Crystal & Space group & System & Method & Remark & Result & experiment \\
\hline
CoPtCu$_2$ & P4mm & - & MACE-MPA-0 (machine-learned potential) & - & elastic stiffness coefficient c$_{44}$ 102.9 GPa; VRH Poisson's ratio 0.308; isotropic aggregate V$_P$ 4.598 km s⁻¹; aggregate shear-wave velocity V$_S$ 2.422 km s⁻¹; elastic-constant Debye temperature T$_D$ 344.3 K & - \\
ordered ScGa$_{0.5}$Al$_{0.5}$O$_3$ & R3 & using the Sc$_2$InAlO$_6$ cell parameters & SevenNet-0 (machine-learned potential) & - & elastic stiffness coefficient c$_{44}$ 41.73 GPa; VRH Poisson's ratio 0.289; isotropic aggregate V$_P$ 6.685 km s⁻¹; aggregate shear-wave velocity V$_S$ 3.642 km s⁻¹; elastic-constant Debye temperature T$_D$ 537.3 K & - \\
rhombohedral SrCdO2 & R-3m & at the lattice parameters of SrCaO2 & SevenNet-l3i5 (machine-learned potential) & - & elastic stiffness coefficient c$_{44}$ 24.54 GPa; VRH Poisson's ratio 0.359; isotropic aggregate V$_P$ 4.437 km s⁻¹; aggregate shear-wave velocity V$_S$ 2.083 km s⁻¹; elastic-constant Debye temperature T$_D$ 277.7 K & - \\
Cu$_2$PdH$_2$ & I4/mmm & - & SevenNet-0 (machine-learned potential) & - & elastic stiffness coefficient c$_{44}$ 35.70 GPa; VRH Poisson's ratio 0.406; isotropic aggregate V$_P$ 4.411 km s⁻¹; aggregate shear-wave velocity V$_S$ 1.752 km s⁻¹; elastic-constant Debye temperature T$_D$ 281.1 K & - \\
PbCu$_2$S$_2$ & I4/mmm & - & DFT (PBEsol) & - & elastic stiffness coefficient c$_{44}$ 22.21 GPa; VRH Poisson's ratio 0.356; isotropic aggregate V$_P$ 3.946 km s⁻¹; aggregate shear-wave velocity V$_S$ 1.868 km s⁻¹; elastic-constant Debye temperature T$_D$ 242.1 K & - \\
SnZnSeTe & P3m1 & - & DFT (PBE) & - & elastic stiffness coefficient c$_{44}$ -9.95 GPa & - \\
ordered MgTe$_{0.5}$Se$_{0.5}$ & P-6m2 & - & PET-OMat-S (machine-learned potential) & - & elastic stiffness coefficient c$_{44}$ 16.47 GPa; VRH Poisson's ratio 0.305; isotropic aggregate V$_P$ 4.332 km s⁻¹; aggregate shear-wave velocity V$_S$ 2.295 km s⁻¹; elastic-constant Debye temperature T$_D$ 265.2 K & - \\
ordered Cd$_{0.375}$Hg$_{0.625}$S & P3m1 & - & Stillinger-Weber (force field) & - & elastic stiffness coefficient c$_{44}$ 26.77 GPa & - \\
Ag & - & - & DFT (r2SCAN) & - & elastic stiffness coefficient c$_{44}$ 45.42 GPa; VRH Poisson's ratio 0.370; isotropic aggregate V$_P$ 3.734 km s⁻¹; aggregate shear-wave velocity V$_S$ 1.696 km s⁻¹; elastic-constant Debye temperature T$_D$ 220.1 K & C44 = 46 GPa (cubic, single crystal, 298 K), Poisson's ratio = 0.37 (fcc), longitudinal speed of sound = 3700 m/s (298 K, approximate typical value), transverse speed of sound = 1600 m/s, or 1.6 km/s, Debye temperature = 220 K (fcc) \\
ordered Ga$_{0.4}$Al$_{0.6}$As$_{0.8}$Sb$_{0.2}$ & R3m & - & PET-OMat-S (machine-learned potential) & - & elastic stiffness coefficient c$_{44}$ 31.86 GPa & - \\
SrGaGeH & P3m1 & - & MACE-MPA-0 (machine-learned potential) & - & elastic stiffness coefficient c$_{44}$ 35.76 GPa; VRH Poisson's ratio 0.212; isotropic aggregate V$_P$ 4.213 km s⁻¹; aggregate shear-wave velocity V$_S$ 2.547 km s⁻¹; elastic-constant Debye temperature T$_D$ 313.2 K & - \\
Cd$_4$BeZnSe$_2$Te$_4$ & P3m1 & - & PET-OMAD-S (machine-learned potential) & - & elastic stiffness coefficient c$_{44}$ 14.58 GPa & - \\
ZrNb3N4 & R-3m & - & PET-MAD-S 1.6 (machine-learned potential) & - & elastic stiffness coefficient c$_{44}$ 159.3 GPa; VRH Poisson's ratio 0.338; isotropic aggregate V$_P$ 6.679 km s⁻¹; aggregate shear-wave velocity V$_S$ 3.307 km s⁻¹; elastic-constant Debye temperature T$_D$ 495.0 K & - \\
Heusler TiRu2Al & Fm-3m & - & DFT (PBEsol) & - & elastic stiffness coefficient c$_{44}$ 102.1 GPa; VRH Poisson's ratio 0.308; isotropic aggregate V$_P$ 6.566 km s⁻¹; aggregate shear-wave velocity V$_S$ 3.457 km s⁻¹; elastic-constant Debye temperature T$_D$ 481.3 K & - \\
PbMgSb4O12 & P-31m & - & SevenNet-l3i5 (machine-learned potential) & - & elastic stiffness coefficient c$_{44}$ 38.69 GPa & - \\
Li3Ag & Fm-3m & - & DFT (PBE) & - & elastic stiffness coefficient c$_{44}$ 20.20 GPa; VRH Poisson's ratio 0.363 & - \\
ordered K$_{0.5}$Na$_{0.5}$PO$_3$ & R3 & - & SevenNet-0 (machine-learned potential) & - & elastic stiffness coefficient c$_{44}$ 35.15 GPa; VRH Poisson's ratio 0.039; isotropic aggregate V$_P$ 5.782 km s⁻¹; aggregate shear-wave velocity V$_S$ 4.005 km s⁻¹; elastic-constant Debye temperature T$_D$ 592.4 K & - \\
B2 TiOs & Pm-3m & - & DFT (PBEsol) & - & elastic stiffness coefficient c$_{44}$ 125.9 GPa; VRH Poisson's ratio 0.276; isotropic aggregate V$_P$ 5.781 km s⁻¹; aggregate shear-wave velocity V$_S$ 3.218 km s⁻¹; elastic-constant Debye temperature T$_D$ 439.1 K & - \\
Ta$_4$ZrN$_5$ & P-6m2 & - & PET-OMat-S (machine-learned potential) & - & elastic stiffness coefficient c$_{44}$ 166.7 GPa; VRH Poisson's ratio 0.235; isotropic aggregate V$_P$ 6.602 km s⁻¹; aggregate shear-wave velocity V$_S$ 3.885 km s⁻¹; elastic-constant Debye temperature T$_D$ 573.1 K & - \\
PbGe$_2$C & P-6m2 & - & PET-OMAD-S (machine-learned potential) & - & elastic stiffness coefficient c$_{44}$ 28.46 GPa & - \\
GaAs & R-3m & using the GaP cell parameters & DFT (PBEsol) & - & elastic stiffness coefficient c$_{44}$ 37.54 GPa; VRH Poisson's ratio 0.330; isotropic aggregate V$_P$ 5.379 km s⁻¹; aggregate shear-wave velocity V$_S$ 2.707 km s⁻¹; elastic-constant Debye temperature T$_D$ 332.0 K & unstrained GaAs (F-43m): Poisson's ratio = 0.244 (isotropic average of measured elastic constants), longitudinal speed of sound = 5.24 km/s, transverse speed of sound = 3.35 km/s (300 K); unstrained GaAs (cubic, F-43m): Debye temperature = 344 K \\
LiInTe$_2$ & P3m1 & - & DFT (PBE) & doubtful & elastic stiffness coefficient c$_{44}$ 7.01 GPa; VRH Poisson's ratio 0.333; isotropic aggregate V$_P$ 2.749 km s⁻¹; aggregate shear-wave velocity V$_S$ 1.377 km s⁻¹; elastic-constant Debye temperature T$_D$ 141.4 K & - \\
AgCuTl$_2$S$_4$ & I-4 & - & DFT (PBEsol) & doubtful & elastic stiffness coefficient c$_{44}$ 27.16 GPa; VRH Poisson's ratio 0.367; isotropic aggregate V$_P$ 3.700 km s⁻¹; aggregate shear-wave velocity V$_S$ 1.698 km s⁻¹; elastic-constant Debye temperature T$_D$ 199.4 K & - \\
SrIn2Ag & P4/mmm & - & PET-OMat-S (machine-learned potential) & - & elastic stiffness coefficient c$_{44}$ 22.62 GPa; VRH Poisson's ratio 0.309; isotropic aggregate V$_P$ 3.019 km s⁻¹; aggregate shear-wave velocity V$_S$ 1.587 km s⁻¹; elastic-constant Debye temperature T$_D$ 177.3 K & - \\
Ti3Fe3Sn2 & P-6m2 & - & MACE-MPA-0 (machine-learned potential) & - & elastic stiffness coefficient c$_{44}$ 13.25 GPa; VRH Poisson's ratio 0.376; isotropic aggregate V$_P$ 4.204 km s⁻¹; aggregate shear-wave velocity V$_S$ 1.875 km s⁻¹; elastic-constant Debye temperature T$_D$ 248.9 K & - \\
Ca3PbF8 & Pm-3m & - & DFT (PBE) & - & elastic stiffness coefficient c$_{44}$ 24.91 GPa; VRH Poisson's ratio 0.313; isotropic aggregate V$_P$ 5.153 km s⁻¹; aggregate shear-wave velocity V$_S$ 2.687 km s⁻¹; elastic-constant Debye temperature T$_D$ 363.0 K & - \\
CaMg2Bi2 & P-3m1 & - & SevenNet-l3i5+D3(BJ) (machine-learned potential) & - & elastic stiffness coefficient c$_{44}$ 17.22 GPa; VRH Poisson's ratio 0.332; isotropic aggregate V$_P$ 3.219 km s⁻¹; aggregate shear-wave velocity V$_S$ 1.615 km s⁻¹; elastic-constant Debye temperature T$_D$ 175.0 K & - \\
Fe$_8$Co$_7$Ni & P4/mmm & - & EAM (force field) & - & elastic stiffness coefficient c$_{44}$ 125.7 GPa; VRH Poisson's ratio 0.339 & - \\
Ta$_6$CN$_2$ & P312 & - & PET-MAD-S 1.6 (machine-learned potential) & - & elastic stiffness coefficient c$_{44}$ 154.5 GPa & - \\
Mn$_6$AgAlC$_2$ & P4/mmm & - & PET-OMat-S (machine-learned potential) & - & elastic stiffness coefficient c$_{44}$ 65.27 GPa & - \\
Pb$_6$SnSe$_7$ & R-3 & - & DFT (PBE) & - & elastic stiffness coefficient c$_{44}$ 41.63 GPa; VRH Poisson's ratio 0.246; isotropic aggregate V$_P$ 3.349 km s⁻¹; aggregate shear-wave velocity V$_S$ 1.944 km s⁻¹; elastic-constant Debye temperature T$_D$ 207.3 K & - \\
MgCu$_2$SiO$_4$ & P-3m1 & - & MACE-MPA-0 (machine-learned potential) & - & elastic stiffness coefficient c$_{44}$ 38.01 GPa & - \\